formula	symmetry	system	functional	remark	result	experiment
beta-GaS	P63/mmc	-2.25% uniaxial strain along [0001]	LDA (VWN)	-	computed minimum direct band gap 1.302 eV	unstrained GaS (P63/mmc): smallest direct gap = 3.05 eV
Au3CaB	P-6m2	-	OFR2	doubtful: it includes the strain energy of another functional's geometry	formation energy per atom -0.10 eV atom⁻¹	-
Lu3LaO4F4	Imm2	-	DFT (r2SCAN)	-	formation energy per atom -3.78 eV atom⁻¹	-
In4AlP5	Imm2	-	PET-MAD-S 1.6 (machine-learned potential)	without LO-TO splitting	highest-frequency Γ mode without LO–TO splitting 411 cm^-1	-
VZrSb	I4/mmm	-	SevenNet-l3i5 (machine-learned potential)	-	formation energy per atom -0.49 eV atom⁻¹	-
FeS	P4/nmm	+2% uniaxial strain along [100], other dimensions held	DFT-LDA	-	computed band gap 0.00 eV	unstrained FeS (phase not stated): band gap = 0.1 eV
In2AgCa3	P4/mmm	-	MACE-MPA-0 (machine-learned potential)	-	lowest optical-branch frequency at the BZ center (negative for an imaginary mode) 52.25 cm^-1	-
GaAl3N4	P-4m2	+1% biaxial strain in the (100) plane	PET-OMat-S (machine-learned potential)	-	mean atomic volume 11.1 Å³ per atom	-